First-principles data

We ran PBEsol0 on lithium bromide (Fm-3m, cubic) (keeping the LiCl lattice) and found that its theoretical band gap is 7.99 eV. As measured, unstrained LiBr (rock salt, Fm-3m) has a band gap of 7.6 eV (mostly low-temperature values).
When Ba₂TiSnO₆ (P4/mmm, tetragonal) ((001) biaxial strain, ε = -1%) is calculated with rigid-ion Morse (force field), the energy relative to the unstrained cell is 2.264 meV/atom and the mean in-plane stress, positive in tension is -2.757 GPa.
When Y₂Sc₂AlN₅ (Cm, monoclinic) (uniaxial strain ε = -1.2% along [100]) is calculated with vdW-DF-cx, the theoretical band gap is 0.40 eV.
When ScInO3 (R32) (+1% biaxial strain in the (0001) plane) is calculated with mBJ (remark: doubtful: the differences between the cells may be largely numerical noise or rounding), the mean electron effective mass is 0.48 m_e.
We ran GGA-PBE on Ta₂TiN₃ (P-6m2, hexagonal) (at a pressure of 4 GPa) and found that its volume is 10.5 Å³/atom.
We ran revTPSS on rock-salt protactinium mononitride (remark: doubtful) and found that its mean Fermi velocity is 4.058 10⁵ m/s.
When Ta₂Al₃C₄ (P6₃/mmc, hexagonal) is calculated with PET-OMAD-S (machine-learned potential) (remark: without LO-TO splitting), the highest zone-center phonon frequency is 860 cm-1.
We ran GGA-PBE on Be3ZnO4 (Amm2) (+1.5% uniaxial strain along [010]) and found that its mean electron effective mass is 0.46 m_e.
When Ir₂Pd (I4/mmm, tetragonal) ((001) biaxial strain, ε = +0.8%) is calculated with PET-OMat-S (machine-learned potential), the volume is 14.9 Å³/atom.
When AuAg₉In₂ (Cmmm, orthorhombic) (at a pressure of 12 GPa) is calculated with revTPSS, the theoretical band gap is 0.00 eV.
We ran PBE+D3(BJ) on demicheleite-(I) (bismuth thioiodide) (Pnma, orthorhombic) and found that its volume is 29.9 Å³/atom. Measurements on it find a volume of 29.62 Å³/atom (diffraction).
We ran GFN1-xTB (tight binding) on Co₂NiSi₆ (I4/mmm, tetragonal) (uniaxial strain ε = -1% along [110]) and found that its volume is 14.0 Å³/atom.
When GeZrSnS₆ (P3m1, trigonal) (keeping the HfZrSnS₆ lattice) is calculated with GGA-PBE, the mean distance to the nearest neighbour is 2.580 Å and the mean distance from the Ge site to its 8 nearest neighbours is 2.711 Å.
When Ca₂TiSnO₆ (P4/mmm, tetragonal) (at a pressure of 3 GPa) is calculated with GLLB-SC (remark: doubtful), the hole mass (harmonic mean over directions) is 1.380 m_e.
We ran PBE+U on K₂Co₃SnF₁₂ (R-3m, rhombohedral) and found that its net magnetic moment is 0.17 μB/atom.
We ran r2SCAN meta-GGA on TiTaNbRu3 (Pmm2) (-2.25% biaxial strain in the (001) plane) and found that its density of states within about 0.4 eV of the Fermi level is 0.661 states/eV per atom and its mean in-plane stress, positive in tension is -8.897 GPa.
When B2 CoGa (uniaxial strain ε = -3.6% along [110]) is calculated with AM05, the volume is 11.4 Å³/atom. Measurements on unstrained CoGa (Pm-3m) find a volume of 11.92 Å³/atom (diffraction).
We ran PET-MAD-S 1.6 (machine-learned potential) on Hf₂TaC₃ (I4/mmm, tetragonal) and found that its elastic constant C44 is 129.2 GPa, its Poisson's ratio (Hill average) is 0.214, its longitudinal speed of sound in a polycrystal is 5.833 km/s, its transverse speed of sound in a polycrystal is 3.518 km/s and its elastic Debye temperature is 506.6 K.
We ran GGA-PBEsol on In2NAs (P-4m2) (on the lattice of In2NP) and found that its elastic constant C44 is 24.75 GPa, its Poisson's ratio (Hill average) is 0.402, its longitudinal speed of sound in a polycrystal is 4.538 km/s, its transverse speed of sound in a polycrystal is 1.840 km/s and its elastic Debye temperature is 228.5 K.
We ran GGA-PBE on GaAlAsSb (P3m1, trigonal) (uniaxial strain ε = +3.6% along [1-100]) and found that its energy relative to the unstrained cell is 8.365 meV/atom and its uniaxial stress, positive in tension is 2.826 GPa.
We ran optB88-vdW on NiAs-type CuSn (P63/mmc) and found that its theoretical band gap is 0.00 eV.
We ran LDA (VWN) on a two-dimensional (2D) nanosheet of Pb₃GeSSe₂Te (remark: doubtful) and found that its mean electron effective mass is 0.14 m_e.
We ran r2SCAN meta-GGA on In₂BSb₃ (Imm2, orthorhombic) (uniaxial strain ε = +2.4% along [001]) and found that its lattice constant a is 4.231 Å, its lattice constant b is 12.84 Å, its lattice constant c is 6.392 Å, its density is 5.793 g/cm³, its mean distance to the nearest neighbour is 2.493 Å and its shortest distance from B to its first shell of neighbours is 2.294 Å.
We ran HSE06@PBE on forsterite (dimagnesium silicate) (Pnma, orthorhombic) (uniaxial strain ε = +1.5% along [100]) and found that its theoretical band gap is 6.70 eV. When unstrained Mg2SiO4 (forsterite, Pnma) is measured, the band gap is 8.7 eV (300 K, normal-incidence specular reflectance).